Simulation summary

We ran r2SCAN meta-GGA on the (010) CaP4 surface (P2_1/c) (t_film = 10.3 Å) and found that its calculated band gap is 1.00 eV.
When the (10-10) Mg2CaS3 surface (P-3m1) (t_film = 9.8 Å) is calculated with r2SCAN meta-GGA, the calculated band gap is 1.18 eV.
We ran HISS+SOC on a (001) film of Nb8Pd (about 14 Å thick ({110} on the underlying cubic axes)) and found that its calculated band gap is 0.00 eV.
We ran rVV10 on SnNi5Se2 (I4/mmm) and found that its calculated band gap is 0.00 eV.
When RhGe4 (P3_121) is calculated with HSE06 hybrid DFT, the calculated band gap is 0.00 eV. Measurements on it find a band gap of 0 eV (hexagonal, a metal, no gap).
We ran HSE06 hybrid DFT on Pb4CdS5 (I4) and found that its calculated band gap is 1.50 eV.
We ran r2SCAN-L on the (001) surface of Ti2Au (I4/mmm) (5.6 Å film) and found that its calculated band gap is 0.00 eV.
When the (11-20) WNb2CN2 surface (P-6m2) (t_film = 5.9 Å) is calculated with HSE06 hybrid DFT, the calculated band gap is 0.00 eV.
When a (11-20)-oriented film of ScRbS2 (thickness ≈ 10 Å, Na substituted for the outermost Rb) is calculated with HISS, the calculated band gap is 3.02 eV.
We ran HSE06 hybrid DFT on Al3PtIr2 (P4/mmm) and found that its calculated band gap is 0.00 eV.
We ran HSE06 hybrid DFT on a (010)-oriented film of AlZnZr2 (about 8 Å thick, orientation given in the ordered crystal's axes, with tin in place of the outermost aluminum) and found that its calculated band gap is 0.00 eV.
We ran HSE06 hybrid DFT on WTi2VC4 (R3m) and found that its calculated band gap is 0.00 eV.
We ran HISS+SOC on the (101) surface of Nb2Co (I4/mcm) (3.8 Å film) and found that its calculated band gap is 0.00 eV.
When the (100) MnKCl3 surface (P4/mbm) (t_film = 10.3 Å) is calculated with DFT (PBEsol) (remark: not the ground state), the calculated band gap is 0.89 eV.
We ran HSE06 hybrid DFT on the (010) GaZnFe4 surface (C2/m) (t_film = 8.1 Å) and found that its calculated band gap is 0.00 eV.
When a (110)-oriented film of Al3Zn (approx. thickness: 8 Å, orientation: {100} (parent cubic basis)) is calculated with DFT-LDA, the calculated band gap is 0.00 eV.
We ran vdW-DF2 on SnMg4Te5 (Imm2) and found that its calculated band gap is 1.28 eV.
We ran DFT (PBEsol) on the (100) surface of BaZrN2 (P4/nmm) (10.3 Å film) and found that its calculated band gap is 1.38 eV. As measured, bulk BaZrN2 (P4/nmm) has a band gap of 1.97 eV (polycrystal, optical absorption edge).
We ran r2SCAN meta-GGA on W2Sb3 (C2/m) and found that its calculated band gap is 0.00 eV.
We ran HSE12 on the (100) Ga2ZnMn5 surface (I4/mmm) (t_film = 3.8 Å) and found that its calculated band gap is 0.00 eV.
When MgZrAg (P4/nmm) is calculated with r2SCAN meta-GGA, the calculated band gap is 0.00 eV.
We ran HSE06 hybrid DFT on the (10-11) Sn4Ni2Pt surface (R-3m) (t_film = 10.7 Å) and found that its calculated band gap is 0.00 eV.
We ran HSE06+D3 on MgCaSbI (R-3m) and found that its calculated band gap is 2.07 eV.
We ran revM06 on Cd4MgS3TeSe (Pm) and found that its calculated band gap is 2.67 eV.
We ran HSE06 hybrid DFT on the (100) CoNaF3 surface (Pnma) (t_film = 11.2 Å) (remark: not the ground state) and found that its calculated band gap is 4.75 eV.
We ran DFT (PBEsol) on AlGa2Fe6 (C2/m) and found that its calculated band gap is 0.00 eV.
We ran DFT (PBEsol) on the (100) CoPS surface (P2_1/c) (t_film = 10.7 Å) and found that its calculated band gap is 0.28 eV. In experiments on bulk CoPS (pyrite-type derivative, tetragonal), the band gap is 0.4 eV (298 K).
When the (001) HgSe surface (Pmmn) (t_film = 6.4 Å) is calculated with HSEsol, the calculated band gap is 1.08 eV. Experiment gives bulk HgSe (F-43m) a band gap of 0.0 eV (zero-gap material).
When Cr2MoS2Se4 (P3m1) is calculated with HISS (remark: doubtful: a missing or small moment may come from starting with too little spin, or none), the calculated band gap is 0.67 eV.
We ran optB88-vdW on AlSr2GeAs (P2_1/m) and found that its calculated band gap is 0.16 eV.
When the (010) Cd3MgSSe3 surface (Cm) (t_film = 6.4 Å) is calculated with HSEsol, the calculated band gap is 2.87 eV.
When the (100) Pt4Co3W2 surface (C2/m) (t_film = 12.1 Å) is calculated with HSE06 hybrid DFT, the calculated band gap is 0.00 eV.